Formula & Symmetry & Theory & Remark & Formation enthalpy [eV atom⁻¹] & experiment \\
\hline
tetragonal Co₆MoAl & No. 123 & DFT (LDA) & - & -0.2 & - \\
tetragonal Al₂IrCo & No. 123 & DFT-PBEsol & - & -0.8 & - \\
orthorhombic PbSnSi₄Ge₆ & No. 21 & DFT-r2SCAN & doubtful: it includes the strain energy of another functional's geometry & 0.1 & - \\
orthorhombic ScB₇N₈ & No. 35 & rev-vdW-DF2 & - & -1.0 & - \\
LiInO2 & P4/mmm & PBEsol+D3 & doubtful: it includes the strain energy of another functional's geometry & -1.5 & - \\
monoclinic CuCrO₂ (cuprous chromite) & No. 12 & DFT-PBE & - & -1.4 & CuCrO2 (delafossite 3R, R-3m): formation enthalpy -670.8 kJ/mol (powder, 298 K, third-law analysis of literature emf data with measured heat capacity) \\
orthorhombic Pb₂SbNbO₆ & No. 38 & DFT-PBEsol & - & -1.7 & - \\
Ga2AlAs2Sb & Imm2 & PET-MAD-S 1.6 (machine-learned potential) & - & -0.4 & - \\
monoclinic Ti₂ZrNb₂N₅ & No. 8 & DFT-PBE & - & -1.4 & - \\
monoclinic SiSn & No. 8 & PET-OMat-S (machine-learned potential) & - & 0.2 & - \\
trigonal HfSiC₂ & No. 156 & WC & doubtful: it includes the strain energy of another functional's geometry & -0.1 & - \\
tetragonal TiPbSr₂O₆ & No. 123 & DFT (LDA) & - & -2.7 & - \\
In2GaSb3 & Imm2 & PET-OMat-S (machine-learned potential) & - & -0.1 & - \\
orthorhombic Ti₃CaBa₂O₉ & No. 38 & DFT-PBE & - & -3.1 & - \\
Ni2SeTe & P-3m1 & DFT-PBE & doubtful & -0.2 & - \\
Ba3ZrPb2O9 & P-3m1 & DFT-PBE & doubtful: it includes the strain energy of another functional's geometry & -2.2 & - \\